Simulation summary

crystal, symmetry, case, functional, remark, volume [Å³ per atom], measured
SrPbW2S8, I-4, -, HSE06 hybrid DFT, -, 26.2, -
N-Nb2O5, -, ε_biax = -1.2% in the (001) plane, r²SCAN+rVV10, -, 13.8, unstrained Nb2O5 (C2/c): volume = 11.91 Å³/atom (diffraction)
PdAsSe, P213, -, r2SCAN meta-GGA, -, 19.3, volume = 18.87 Å³/atom (diffraction)
GaIn2N3, Amm2, -, DFT (PBEsol), -, 13.6, -
SiHF3, "P6_3, No. 173", at a pressure of 8 GPa, r²SCAN+rVV10, -, 9.9, -
AuPd3, "Cmmm, No. 65", at a pressure of 1.5 GPa, DFT (PBEsol), -, 15.0, -
TiPtSe2Te2, "P3m1, No. 156", uniaxial [1-100] strain of +3%, rev-vdW-DF2, -, 24.3, -
CuWS4, P2/c, at 6 GPa, PET-MAD-S 1.6 (machine-learned potential), -, 16.9, -
Mg5PrLu2, "I4/mmm, No. 139", -, mBEEF, -, 25.6, -
antiperovskite Sc3InN, "Pm-3m, No. 221", at a pressure of 6 GPa, HSE06 hybrid DFT, -, 16.8, Sc3InN (Pm-3m) at ambient pressure: volume = 17.60 Å³/atom (diffraction)
Y4RuNi3, "I4/mmm, No. 139", ε_biax = +0.75% in the (001) plane, DFT (PBEsol), -, 18.8, -
chalcopyrite CdSnP2, "I-42d, No. 122", ε_biax = -2% in the (100) plane, HSE06 hybrid DFT, -, 25.0, -
LaFeO3, "Imma, No. 74", -, DFT (PBEsol), doubtful, 11.1, "LaFeO3 (Pnma): volume = 12.10 Å³/atom (50 K, diffraction)"
TaMoNiAl, F-43m, +0.75% uniaxial strain along [001], vdW-DF-C09, -, 14.6, -
HfZr2Rh3, "Immm, No. 71", -, r2SCAN meta-GGA, -, 17.8, -
UIrGa5, "P4/mmm, No. 123", uniaxial [100] strain of +1.5%, HSE06 hybrid DFT, -, 17.9, unstrained UIrGa5 (P4/mmm): volume = 17.96 Å³/atom (diffraction)
SnPt2Se6, "C2/m, No. 12", -, r²SCAN+D3(BJ), -, 23.4, -
Rh3NiGa2, "P-3m1, No. 164", uniaxial [1-100] strain of -3%, MACE-MPA-0 (machine-learned potential), -, 13.4, -
infinite-layer SrCuO2, P4/mmm, -, LDA+U, -, 12.5, -
Mn2Co4AlSn, "R-3m, No. 166", -, optPBE-vdW, -, 12.6, -
C14H6Br2O2, P-1, -, PET-OMat-S+D3(BJ) (machine-learned potential), -, 11.6, "volume = 11.91 Å³/atom (100 K, diffraction)"
KScRu2O6, P4/mmm, at 3 GPa, r2SCAN meta-GGA, -, 11.3, -
PF3, "P6_3, No. 173", at a pressure of 4 GPa, PET-OMAD-S+D3(BJ) (machine-learned potential), -, 13.1, -
monoclinic BaBiO3, "C2/m, No. 12", -, PET-OMat-S (machine-learned potential), -, 17.2, volume = 16.42 Å³/atom (diffraction)
Ti3Pt3Ge2Si, "Imm2, No. 44", -, r2SCAN meta-GGA, -, 17.3, -
Ba2SrCaS4, "P-1, No. 2", -, DFT (PBEsol), -, 28.2, -
YbMn2Ge2, "I4/mmm, No. 139", -, MACE-MPA-0 (machine-learned potential), not the ground state, 16.9, volume = 17.89 Å³/atom (diffraction)
MgHg4Zn2Te7, Imm2, -, r2SCAN meta-GGA, -, 33.2, -
TaIrCu4, F-43m, -, DFT (PBEsol), -, 12.4, -
Cu4InSn2Sb, I4/mmm, -, HSE06 hybrid DFT, -, 20.0, -
AgTeO3, C2/m, -, SCAN+rVV10, -, 15.9, -
Cd3Dy, "Fm-3m, No. 225", -, DFT (PBEsol), not the ground state, 22.2, -